## Al2Ta3C (P4132), Zn_Al center, site fraction 1/8
DFT-LDA results
substitutional energy: 0.20 eV

## CuC4N2H4Cl2 (C2/m)
HSE06+D3 results
a-axis length: 11.97 Å
lattice parameter b: 6.832 Å
length of lattice vector c: 3.743 Å
ρ: 2.345 g/cc
mean NN distance: 1.377 Å
β (conventional cell): 96.95 deg
observed: a = 11.971, b = 6.849, c = 3.701 Å (single crystal, single-crystal X-ray diffraction, on the paper's own axes)

## Ga2In2Ca(100) surface (I4/mmm), 4.6 Å thick film
r²SCAN results
surface energy σ: 0.61 J/m^2

## CaZnO2 (P3121), Ga substituting for Zn, 1 in 9
HSE results
remark: doubtful: it includes the strain energy of another functional's geometry
substitutional energy: 0.59 eV

## gurimite (barium orthovanadate), Ca_Ba center (6-fold site), 8.33% Ca-doped
r²SCAN results
theoretical largest spacing between adjacent energy levels near the Fermi level: 4.100 eV
theoretical electronic gap between occupied and empty levels: 4.100 eV
observed: undoped Ba3V2O8 (R-3m): band gap 3.8 eV (powder, diffuse reflectance)

## HfAg2BaSe4 (I222)
GGA-PBEsol results
speed of sound (shear waves, polycrystal): 1.174 km/s
elastic-constant Debye temperature T_D: 131.8 K

## alpha-GeSe (Pnma), Zn substituting for Ge, 1 in 16
HSE results
theoretical largest spacing between adjacent energy levels near the Fermi level: 1.481 eV
theoretical electronic gap between occupied and empty levels: 1.481 eV
observed: undoped GeSe (Pnma): band gap 1.2 eV (optical)

## CV2, (110) surface slab, ≈7 Å thick, V → Cr substitution at the outermost V sites
TASK results
remark: doubtful
electronic DOS in a window of about ±0.2 eV centered on the Fermi energy: 0.755 states/eV per atom
DOS spin polarization near E_F: 33.00 %
highest spin magnetic moment among all atomic sites: 3.125 Bohr magnetons

## SrBa2Cl6 (P-62m), S_Cl center (12-fold site), 2.78% S-doped
r²SCAN results
total spin magnetic moment of the cell: 1 Bohr magnetons
highest spin magnetic moment among all atomic sites: 0.773 Bohr magnetons

## In5Hf2, (100) surface slab, thickness: approx. 10 Å
HSE results
theoretical VBM–CBM gap: 0.00 eV

## B4PAsBiSb (Pm)
HSE results
ΔE_mix vs. R3m B4PAsSb2 and R3m B4PAsBi2: 2.384 meV/atom

## Ga2Ba4O (P21/m), V_Ga^{0} center (6-fold site), supercell of 28 atoms
r2SCAN+SOC results
electronic DOS in a window of about ±0.4 eV centered on the Fermi energy: 0.708 states/eV per atom

## Fe2Ru2V3, (0001) surface slab, ~12 Å thick, indexed on the ordered crystal's axes, outermost Fe replaced by Co
r²SCAN results
remark: doubtful
work function: 4.71 eV

## cobaltite (cobalt arsenide sulfide), (010) surface, 5.5 Å thick film
r²SCAN results
surface energy σ: 1.30 J/m^2

## SnZrS4 (P1), Bi_Sn center (site 1 of 2), site fraction 1/4
r2SCAN+D3(BJ) results
a-axis length: 3.678 Å
lattice parameter b: 6.474 Å
length of lattice vector c: 12.42 Å
mean distance between the dopant and its 6 nearest neighbours: 2.686 Å
volume change per atom: 1.361 %

## Ni4Pt3Co2 (C2/m)
HSE12 results
magnetization M: 1.05 μB per atom

## Al12Mo (Im-3), Nb_Al center, site fraction 1/48
r²SCAN results
electronic DOS in a window of about ±0.4 eV centered on the Fermi energy: 0.341 states/eV per atom

## SnHfS2Te2 (P-3m1), V_S^{0} center, supercell of 24 atoms
optB88-vdW results
electronic DOS in a window of about ±0.4 eV centered on the Fermi energy: 0.271 states/eV per atom

## GeSi2 (Pmna), Co substituting for Si (next to 4 Si), 1 in 16
CAM-B3LYP results
theoretical electronic gap between occupied and empty levels: 0.000 eV

## Zn2NbTi (P4/mmm), V_Zn^{0} center, supercell of 32 atoms
r2SCAN+SOC results
electronic DOS in a window of about ±0.4 eV centered on the Fermi energy: 0.711 states/eV per atom

## Ta2NbGa2 (P4/mbm)
HSE results
electronic DOS in a window of about ±0.4 eV centered on the Fermi energy: 0.277 states/eV per atom

## titanium(IV) oxide (Pnma)
SCAN results
theoretical VBM–CBM gap: 3.50 eV
observed: TiO2 (phase not stated): band gap 3.2 eV

## ScHf2NbO8 (C2), N substituting for O (4-fold site), 1 in 16
SevenNet-0 (machine-learned potential) results
substitutional energy: 4.65 eV

## molybdenum, (001) surface slab, ≈8 Å thick, Mo → Fe substitution at the outermost Mo sites
r²SCAN results
highest spin magnetic moment among all atomic sites: 2.885 Bohr magnetons

## MoV9(100) surface (C2/m), 12.2 Å thick film
PET-MAD-S 1.6 (machine-learned potential) results
surface energy σ: 3.01 J/m^2

## Cu3NiCo (R3m)
HSE results
theoretical VBM–CBM gap: 0.00 eV

## Pd2CoSc3 (P4/mmm), Fe_Co center, site fraction 1/4
r²SCAN results
remark: doubtful
total spin magnetic moment of the cell: 3.291 Bohr magnetons
highest spin magnetic moment among all atomic sites: 1.690 Bohr magnetons

## Ga2CoFe4 (R-3m)
PET-OMat-S (machine-learned potential) results
average volume per atom: 11.9 A^3/atom

## CrHf2Si2 (P4/mbm)
optB86b-vdW results
electronic DOS in a window of about ±0.4 eV centered on the Fermi energy: 0.539 states/eV per atom

## GdRbTe4 (P4/nbm), Zr_Gd center, site fraction 1/4
HSE results
theoretical largest spacing between adjacent energy levels near the Fermi level: 0.204 eV
theoretical electronic gap between occupied and empty levels: 0.000 eV

## TiHf2S2Se4 (C2/m)
rVV10 results
average volume per atom: 23.8 A^3/atom

## TlKCl4(001) surface (I41/a), 11.3 Å thick film
TPSS results
electron affinity (EA): 4.85 eV